## NiTe (No. 194), in the unit cell of PdTe
PW91 results
DOS near E_F (about ±0.2 eV): 0.746 states/eV per atom
average v_F: 4.217 10⁵ m/s
maximum spin magnetic moment on a single atom: 0.000 Bohr magnetons

## N₄Nb₂TaTi (No. 99)
DFT (PBEsol) results
DOS near E_F (about ±0.2 eV): 0.444 states/eV per atom
VRH shear modulus G: 144.9 GPa
E_Hill: 379.0 GPa
elastic modulus C11: 525.3 GPa
elastic modulus C12: 310.9 GPa
elastic modulus C13: 185.6 GPa

## hexagonal close-packed Mg
DFT-LDA results
DOS near E_F (about ±0.2 eV): 0.409 states/eV per atom
average v_F: 9.655 10⁵ m/s

## NaCl-type SbSn
DFT-LDA results
DOS near E_F (about ±0.2 eV): 0.420 states/eV per atom
average v_F: 14.01 10⁵ m/s

## theta-TaN (P-6m2), at 3 GPa
r2SCAN meta-GGA results
DOS near E_F (about ±0.2 eV): 0.027 states/eV per atom

## B33 NiTi
r2SCAN meta-GGA results
DOS near E_F (about ±0.2 eV): 0.480 states/eV per atom
average v_F: 2.724 10⁵ m/s
direction-averaged Drude plasma frequency: 2.985 eV
ρ × λ (directional average): 21.18 10⁻¹⁶ Ω m²

## rocksalt CNb
DFT (PBEsol) results
DOS near E_F (about ±0.2 eV): 0.362 states/eV per atom
average v_F: 8.192 10⁵ m/s
VRH shear modulus G: 212.9 GPa
E_Hill: 523.3 GPa
elastic modulus C11: 716.8 GPa
elastic modulus C12: 124.2 GPa
measured: shear modulus = 198 GPa (room-temperature experiment of Brown et al. 1966), Young's modulus = 580 GPa, C11 = 620 GPa (rock salt, single crystal), C12 = 200 GPa (rock salt, single crystal)

## 3R-CaSi₂ (No. 166), under 2 GPa
DFT (PBEsol) results
DOS near E_F (about ±0.2 eV): 0.253 states/eV per atom
average v_F: 4.085 10⁵ m/s
direction-averaged Drude plasma frequency: 2.471 eV
intraband plasma energy for polarisation parallel to the c axis: 2.957 eV
ρ × λ (directional average): 36.90 10⁻¹⁶ Ω m²
product of resistivity and electron mean free path in the ab plane: 38.44 10⁻¹⁶ Ω m²

## hexagonal Si₂Y
DFT (PBEsol) results
DOS near E_F (about ±0.2 eV): 0.618 states/eV per atom
average v_F: 6.561 10⁵ m/s
direction-averaged Drude plasma frequency: 6.867 eV
ab-plane unscreened plasma frequency: 7.440 eV
intraband plasma energy for polarisation parallel to the c axis: 5.549 eV
ρ × λ (directional average): 7.742 10⁻¹⁶ Ω m²

## AlCuIr (No. 216)
SCAN results
DOS near E_F (about ±0.2 eV): 0.446 states/eV per atom
average v_F: 4.877 10⁵ m/s

## Al₅CuMoW (No. 123)
revPBE results
DOS near E_F (about ±0.2 eV): 0.112 states/eV per atom

## face-centered cubic Ti
r2SCAN meta-GGA results
DOS near E_F (about ±0.2 eV): 1.570 states/eV per atom
average v_F: 3.473 10⁵ m/s
direction-averaged Drude plasma frequency: 5.650 eV
ρ × λ (directional average): 5.930 10⁻¹⁶ Ω m²
structural energy difference ΔE relative to the hcp phase: 71.07 meV/atom
measured: Ti (P63/mmc): plasma energy = 2.52 eV (Drude fit by eye to infrared optical constants)

## ordered Ta₀.₅Nb₀.₅C (No. 187)
vdW-DF-C09 results
DOS near E_F (about ±0.2 eV): 0.818 states/eV per atom
average v_F: 3.564 10⁵ m/s

## CHfNTi (No. 156)
WC results
DOS near E_F (about ±0.2 eV): 0.396 states/eV per atom
average v_F: 4.081 10⁵ m/s

## AgPdSn₂ (No. 164), in the unit cell of AgCuSn₂
DFT (PBEsol) results
DOS near E_F (about ±0.2 eV): 0.391 states/eV per atom
average v_F: 9.208 10⁵ m/s
direction-averaged Drude plasma frequency: 7.059 eV
ab-plane unscreened plasma frequency: 7.628 eV
intraband plasma energy for polarisation parallel to the c axis: 5.754 eV
ρ × λ (directional average): 10.58 10⁻¹⁶ Ω m²

## CNbZr (No. 160)
r2SCAN meta-GGA results
DOS near E_F (about ±0.2 eV): 0.633 states/eV per atom
average v_F: 4.069 10⁵ m/s

## AuIn2 (Fm-3m)
DFT-LDA results
DOS near E_F (about ±0.2 eV): 0.340 states/eV per atom
average v_F: 11.61 10⁵ m/s

## L12 HfIr₃
LAK results
DOS near E_F (about ±0.2 eV): 0.671 states/eV per atom
average v_F: 4.804 10⁵ m/s

## ordered RuGe₀.₅Si₀.₅ (No. 123)
DFT (PBEsol) results
DOS near E_F (about ±0.2 eV): 0.148 states/eV per atom
direction-averaged Drude plasma frequency: 5.887 eV
ab-plane unscreened plasma frequency: 6.157 eV
intraband plasma energy for polarisation parallel to the c axis: 5.307 eV
ρ × λ (directional average): 15.21 10⁻¹⁶ Ω m²
product of resistivity and electron mean free path in the ab plane: 14.15 10⁻¹⁶ Ω m²

## anti-rutile NTi₂, +0.8% uniaxial strain parallel to [110]
DFT (PBEsol) results
DOS near E_F (about ±0.2 eV): 0.478 states/eV per atom
direction-averaged Drude plasma frequency: 3.862 eV
ρ × λ (directional average): 12.79 10⁻¹⁶ Ω m²
E_strained − E_unstrained: 0.905 meV/atom
σ (uniaxial, tension positive): 2.996 GPa

## C15 LaNi2 (Fd-3m)
DFT (PBEsol) results
DOS near E_F (about ±0.2 eV): 0.592 states/eV per atom
direction-averaged Drude plasma frequency: 3.694 eV
ρ × λ (directional average): 15.22 10⁻¹⁶ Ω m²

## CGeMo₂ (No. 194)
DFT (PBEsol) results
DOS near E_F (about ±0.2 eV): 0.556 states/eV per atom

## CSi₇ (No. 115)
DFT (PBE) results
DOS near E_F (about ±0.2 eV): 0.029 states/eV per atom

## BN₂Sb (No. 115)
SCAN results
DOS near E_F (about ±0.2 eV): 0.523 states/eV per atom
average v_F: 4.314 10⁵ m/s